CuAu-ordered In0.5Ga0.5Sb
functional: PBEsol
ρ: 5.630 g/cc
nearest-neighbor distance averaged over all atoms: 2.707 Å
mean interatomic distance between gallium and its 4 nearest neighbouring atoms: 2.675 Å
mean interatomic distance between indium and its 4 nearest neighbouring atoms: 2.801 Å

IrCu in Pmmn
functional: PBEsol
VRH Poisson's ratio: 0.329
longitudinal wave speed c_L in a polycrystal: 4.773 km/s
S-wave velocity of the polycrystalline material: 2.407 km/s
θ_D from the mean sound velocity: 341.6 K

TaTiC2 in R-3m
functional: LAK
density of states within about 0.2 eV of the Fermi energy: 0.267 states/eV per atom
Fermi-surface average of v_F: 7.503 10⁵ m/s

epsilon-zirconium dihydride in I4/mmm, P = 10 GPa
functional: PBEsol
remark: doubtful
G_H: 41.34 GPa
aggregate Young's modulus Y (VRH): 115.1 GPa
C44: 43.30 GPa
VRH Poisson's ratio: 0.392
longitudinal wave speed c_L in a polycrystal: 6.150 km/s
S-wave velocity of the polycrystalline material: 2.590 km/s

cubic ordered K0.75Na1.25S in P-43m
functional: LDA
remark: doubtful: the cell and its end members may not have kept one structure
excess enthalpy over a mechanical mixture of Fm-3m Na2S and Fm-3m K2S: 47.64 meV atom⁻¹

rhombohedral YKO2 in R-3m, in the KLaO2 lattice
functional: HSE06
calculated minimum direct band gap: 4.693 eV

L12 Ni3Ge in Pm-3m, at 12 GPa
functional: PBEsol
remark: without LO-TO splitting
maximum zone-center phonon frequency (no LO-TO splitting): 332 1/cm

tetragonal ordered Mg0.5Zn0.5O in P4/mmm
functional: PBE
calculated band gap: 1.67 eV
observed: Mg0.5Zn0.5O (alloy): band gap 4.5 eV (film, metastable solid solution)

layered lithium niobite
functional: PBEsol
atomic volume: 9.4 Å3/atom
observed: volume 9.66 Å³/atom (diffraction)

tetragonal BGaP2 in P-4m2
functional: PET-OMAD-S (machine-learned potential)
ΔH_f: -0.22 eV/atom

tetragonal WSiAs in P4/nmm
functional: PBEsol
ΔH_f: -0.14 eV/atom

B1 scandium arsenide
functional: PBEsol
density of states within about 0.2 eV of the Fermi energy: 0.138 states/eV per atom
free-carrier plasma energy averaged over all directions: 3.126 eV
orientationally averaged ρλ figure of merit: 37.44 10⁻¹⁶ Ω m²

wurtzite gallium nitride, uniaxial [0001] strain of -2%
functional: Stillinger-Weber (force field)
atomic volume: 11.4 Å3/atom
observed: unstrained GaN (P63mc): volume 11.52 Å³/atom (diffraction)

cubic ordered Al0.25Ga0.75N in P-43m
functional: vdW-DF
atomic volume: 11.9 Å3/atom

rock-salt NaF in Fm-3m
functional: PBE
bulk modulus B: 46 GPa
observed: bulk modulus 48.2 GPa (single crystal, 300 K, from measured single-crystal elastic constants)

SrFI in P4/nmm
functional: HSE06
calculated band gap: 5.54 eV